DFT results

According to DFT (PBEsol), the NiFe (11-20) surface (space group #187) (3.7 Å film) has a net magnetization of 1.84 Bohr magnetons per atom.
At the PET-MAD-S 1.6 (machine-learned potential) level, In3Sn (space group Fm-3m) shows a cell volume per atom of 26.5 Å^3/atom.
According to DFT (PBE), ordered AlSb0.5As0.25P0.25 (space group #111) has an a of 5.916 Å and a cell length c of 5.932 Å.
At the PBEsol+D3(BJ) level, a 2D sheet of BiSb3Te6 (space group #8) (3 layers) shows an electron affinity χ of 4.45 eV.
According to PBE+D3(BJ), the ordered Cs0.5Rb0.5H (11-20) surface (space group #166) (6.6 Å film) has an electron affinity χ of 0.73 eV.
According to DFT-LDA, the trigonal tellurium (0001) surface (space group #152) (11.9 Å film) has a VBM depth below vacuum of 5.35 eV. Experimentally, Te (P3121) has an ionisation energy of 4.9 eV (sum of gap and electron affinity).
At the DFT (PBE) level, the neutral V_Zr defect (site 1 of 2) in ordered Zr0.6Ti0.4C (space group #12) (30-atom cell) shows an average displacement of first-nearest-neighbor atoms away from the defect site of 0.078 Å and a maximum atomic displacement in the host lattice of 0.120 Å.
At the HSE06@PBE level, the SnGe2SeTe2 (11-20) surface (space group #156) (6.3 Å film) shows a calculated bandgap energy of 1.01 eV.
At the MACE-MPA-0 (machine-learned potential) level, Cu3In2AlO6 (space group #12) shows an enthalpy of formation of -1.54 eV/atom.
According to r2SCAN meta-GGA, ZnHfO3 (space group #161) has a hole effective mass m_h* harmonically averaged over directions of 2.896 m_e.
According to DFT (PBEsol), ordered AgAl0.5Ga0.5O2 (space group #10) has an energy relative to the composition-weighted average of AgGaO2 and AgAlO2 in their R-3m forms of 6.461 meV atom⁻¹.
At the HSE06 hybrid DFT level, the Ga3AlN3P (010) surface (space group #8) (5.0 Å film) shows an electron affinity χ of 3.56 eV.
At the PET-OMat-S (machine-learned potential) level, the NiZnSn2 (10-10) surface (space group #164) (10.8 Å film) shows a surface energy γ of 0.73 J/m2.
According to DFT (PBEsol), a 2D sheet of ordered HfSTe0.25Se0.75 has an enthalpy of formation of -1.38 eV/atom.
According to r2SCAN meta-GGA, AlB2-type ThAl2 has an enthalpy of formation of -0.51 eV/atom. When it is measured, the formation enthalpy is -140 kJ/mol (298 K, direct synthesis calorimetry).
At the DFT (PBE) level, the neutral V_N defect (site 3 of 8) in ordered Ge0.5Si2.5N4 (space group #6) (28-atom cell, from the pure elements) (remark: doubtful) shows a defect formation energy of 5.22 eV.